We ran DFT (PBEsol) on CZTS (Cu2ZnSnS4) (space group Fmm2, orthorhombic) and found that its volume is 19.4 Å³/atom. Experiment gives Cu2ZnSnS4 (I-4) a volume of 20.02 Å³/atom (293 K, diffraction).
When Ca2LaYGa4Si4 (space group C2/m, monoclinic) (fixed Ca2LaYAl4Si4 cell) is calculated with HSE06 hybrid DFT, the near-Fermi-level density of states (DOS, window half-width ≈ 0.4 eV) is 0.310 states/eV per atom.
When CoIn2 (space group Fddd, orthorhombic) (+1.5% strain along the [001] axis, no transverse cell relaxation) is calculated with r2SCAN meta-GGA, the mean distance to the closest neighbouring atom is 2.666 Å, the shortest Co–neighbor distance in the first coordination shell is 2.661 Å and the longest center-to-vertex distance in the Co coordination polyhedron is 2.750 Å.
When CrTiNbN3 (space group I4mm, tetragonal) is calculated with r2SCAN meta-GGA (remark: not the ground state), the calculated bandgap is 0.00 eV.
We ran MACE-MPA-0 (machine-learned potential) on Ca3Au2Hg2Sb4 (space group P-3m1) and found that its Voigt–Reuss–Hill shear modulus is 7.57 GPa, its modulus of elasticity (Hill average) is 21.44 GPa, its elastic modulus C11 is 82.89 GPa, its elastic modulus C12 is 46.79 GPa, its elastic modulus C13 is 22.79 GPa and its elastic modulus C33 is 52.41 GPa.
We ran r2SCAN meta-GGA on MgCu4In (space group F-43m) and found that its E_f is -0.12 eV atom⁻¹.
We ran HSE06 hybrid DFT on SrMg3PbN4 (space group Cm) (+3% uniaxial strain along [001], other dimensions held) and found that its calculated minimum direct band gap is 1.248 eV.
When C2H4P4 (space group Cc, monoclinic) is calculated with r2SCAN+D3(BJ)-ATM, the average electron effective mass is 1.53 m_e.